DFT results

crystal, symmetry, system, functional, remark, result, expt.
wakefieldite (YVO4), -, -, r2SCAN meta-GGA, -, modulus of rigidity 53 GPa; Young's modulus of elasticity 141 GPa, Young's modulus 133 GPa
La2PdAl4Ge2, I4/mmm, -, r2SCAN meta-GGA, -, crystallographic density D_x 5.59 g/cm3; energy relative to competing phases 36 meV/atom; E_coh 4.52 eV per atom; N(E_F) 0.46 per eV per atom, -
orthoferrite YbFeO3, Pnma, -, r2SCAN meta-GGA, -, cell volume per atom 10.9 Å^3/atom, volume 11.01 Å³/atom (diffraction)
(310)-oriented Sr3MgSi2O8 surface, C2/c, -, r2SCAN meta-GGA, -, VBM depth below vacuum 6.00 eV, -
NaV3O8, P21/m, -, r²SCAN+U, -, crystallographic density D_x 3.38 g/cm3; energy relative to competing phases -14 meV/atom, -
La2Ni2Si, Immm, -, r2SCAN meta-GGA, -, modulus of rigidity 21 GPa; Young's modulus of elasticity 58 GPa, -
(120)-oriented Y3Fe2Ru4 surface, P-1, -, r²SCAN+rVV10, -, surface energy 2.24 J m-2, -
LiCrTiO4, P4322, -, r²SCAN+U, -, modulus of rigidity 77 GPa; Young's modulus of elasticity 195 GPa, -
Ru63Ir, Fmm2, -, r2SCAN meta-GGA, -, ΔH_f 0.00 eV per atom, -
CaPbTe2, Fd-3m, -, r²SCAN+rVV10, -, ΔH_f -1.18 eV per atom, -
La4Sn2Sb, I-42d, -, r2SCAN meta-GGA, the magnetic order is undecided, net spin moment 0.10 μB/atom, -
(001)-oriented Y2Ni5B4 surface, C2/m, -, "RPA, on RPBE's structures", -, ΔE_ads of CO at the RPA level -1.76 eV, -
alpha-Ga4GeO8, C2/m, -, HSE06 hybrid DFT, -, calculated E_gap 4.19 eV, -
(001)-oriented SiS2 surface, P42/nmc, -, "band alignment (HSE06, as a correction to r²SCAN+rVV10)", -, "min(CBO, VBO) with respect to rutile TiO2 (HSE06) -2.09 eV; hole barrier Φ_h from rutile TiO2 at the HSE06 level -2.09 eV; HSE06 electron injection barrier from rutile TiO2 at the most stable facet 1.21 eV", -
(100)-oriented FeSi-type RuSi surface, -, -, r2SCAN meta-GGA, about 0.7 eV more on a face of like energy, ionization potential (semilocal DFT) 4.70 eV; χ (semilocal DFT) 4.41 eV, -
CoSi3P3, P21, -, r²SCAN+rVV10, -, ΔH_f -0.33 eV per atom, -
ZnSnF4, P-1, -, r²SCAN+rVV10, -, elongation of the equilibrium crystal shape 1.2; equilibrium morphology flatness 1.352; Wulff area fraction of the main facet family 30 %; surface energy weighted by Wulff facet area fractions 0.44 J m-2; formation energy E_f of 5 nm NPs -2.471 eV per atom; degree of sphericity of the equilibrium crystal habit 0.90, -
(331)-oriented MgRh2Sb surface, Fm-3m, -, r²SCAN+rVV10, -, surface energy 1.19 J m-2, -
A15 Ti3Ir, Pm-3n, (310) surface, r²SCAN+rVV10, -, surface energy 2.57 J m-2, -
Zr3Te2, I4/mmm, -, r2SCAN meta-GGA, -, ΔH_f -0.84 eV per atom, -
(100)-oriented ordered In0.875Al0.125Sb surface, F-43m, -, r²SCAN+rVV10, -, surface energy 0.69 J m-2, -
LiBa12Au7, R-3, no spin, r2SCAN meta-GGA, -, cell volume per atom 42.8 Å^3/atom, -
(11-22)-oriented Ta2AuAl3 surface, P63/mmc, -, r2SCAN meta-GGA, -, WF 4.37 eV, -
orthorhombic perovskite LaTmO3, -, -, RPBE, -, hydrogen adsorption energy calculated with the RPBE functional 0.74 eV, -
LaGaTeO6, P-31c, -, HSE06 hybrid DFT, -, calculated minimum vertical gap between the valence and conduction bands 5.35 eV, -
Mn4FeGe3, P6322, -, r2SCAN meta-GGA, -, net spin moment 1.88 μB/atom, "Mn0.8Fe0.2Ge0.6 (alloy, P63/mcm): saturation moment per atom 1.312 μB (Sucksmith balance)"
Cs4Fe2O5, C2/c, -, r²SCAN+U, -, K_0 35 GPa, -
MgZn2S3, Cc, -, r2SCAN meta-GGA, -, cell volume per atom 20.6 Å^3/atom, -
Pd5CuAs, P4/mmm, -, r2SCAN meta-GGA, -, crystallographic density D_x 10.47 g/cm3; energy relative to competing phases 13 meV/atom; E_coh 4.14 eV per atom; N(E_F) 0.41 per eV per atom, -
Cr2Ga, I4/mmm, -, r2SCAN meta-GGA, -, cell volume per atom 13.6 Å^3/atom, -
(110)-oriented AlWCl8 surface, Cmcm, -, r2SCAN meta-GGA, -, ΔE_H* (r2SCAN) 0.85 eV; ΔE_S* (r2SCAN) 0.90 eV; E_ads(H) − E_ads(S) (r2SCAN) -0.06 eV, -
Bi3FeO6, Cmc21, -, HSE06 hybrid DFT, -, calculated E_gap 3.07 eV, -